DFT results

compound; symmetry; system; theory; volume [Å³ per atom]; measured
CsCl-type CaPd; Pm-3m; -; PBEsol; 20.8; -
cubic barium difluoride; Fm-3m; +1.5% [110] uniaxial strain; PET-OMAD-S (machine-learned potential); 19.5; unstrained BaF2 (Fm-3m): volume = 19.86 Å³/atom (diffraction)
zinc blende aluminium arsenide; -; +1.5% [001] uniaxial strain; PBE; 23.7; unstrained AlAs (F-43m): volume = 22.67 Å³/atom (diffraction)
GePb; F-43m; -; PBEsol; 31.6; -
LaRu2; P6/mmm; -; PBE; 23.1; LaRu2 (Fd-3m): volume = 19.10 Å³/atom (diffraction)
Li2O; Fm-3m; -; PBE; 8.5; volume = 8.26 Å³/atom (diffraction)
Al2BP3; I-4m2; -; RPBE; 17.9; -
O3SeSr4; Pm-3m; -; PBE; 21.7; -
D03 LaMg3; -; -; LDA; 24.6; volume = 26.16 Å³/atom (diffraction)
BN; P-6m2; -1.5% biaxial strain in the (0001) plane; rev-vdW-DF2; 8.6; unstrained BN (F-43m): volume = 5.91 Å³/atom (diffraction)
CdCl2-type CdBr2; R-3m; -1.2% biaxial strain in the (0001) plane; PET-OMat-S+D3(BJ) (machine-learned potential); 28.8; -
Ti3AlB; Pm-3m; -; PET-MAD-S 1.6 (machine-learned potential); 15.5; -
cubic perovskite RbMgF3; Pm-3m; -; PBE+D4; 14.2; -
rock salt zirconium(IV) carbide; Fm-3m; (001) biaxial strain, ε = -1.5%; PBEsol; 12.4; unstrained ZrC (Fm-3m): volume = 12.98 Å³/atom (298 K, diffraction)
AuInO2; P63/mmc; -; PBEsol; 14.7; -
AlGaN2; R3m; -; PBEsol; 10.9; -